Mg₄CuIr [#123]; PET-OMAD-S (machine-learned potential); c44 23.84 GPa; Poisson's ratio from the Hill-averaged bulk and shear moduli 0.302; polycrystalline P-wave velocity 4.540 km s⁻¹; S-wave velocity of the polycrystalline material 2.419 km s⁻¹; Debye temperature from elastic constants 296.6 K
Bi₂CaO₄ [#166], constrained to the SrBi₂O₄ lattice; DD-r²SCANH; calculated energy band gap 4.0 eV
Co₂Zn₂N [#123]; r2SCAN; theoretical density 7.907 g/cm^3; average nearest-neighbour interatomic distance 2.044 Å; mean bond length at the Co site for 2-fold coordination 1.867 Å; mean bond length at the Zn site for 2-fold coordination 2.309 Å
La₂O₃ (lanthanum oxide) [#148]; PET-OMAD-S (machine-learned potential); atomic volume 19 A^3/atom; vs observed: La2O3 (Ia-3): volume 18.62 Å³/atom (diffraction)
B₃PAsSb [#156], under uniaxial strain of -0.8% in the [0001] direction; HSE06; calculated lowest direct bandgap 2.235 eV
RbK₃Ge₂As₄ [#8]; LDA (remark: doubtful: it includes the strain energy of another functional's geometry); heat of formation -0.4 eV per atom
PdMoHf₄ [#123]; HSE06 (remark: doubtful: it includes the strain energy of another functional's geometry); heat of formation -0.2 eV per atom
cassiterite (tin dioxide), at 4.5 gigapascals; HSE06; softest optical mode frequency at q = 0 (negative if unstable) 112.6 cm⁻¹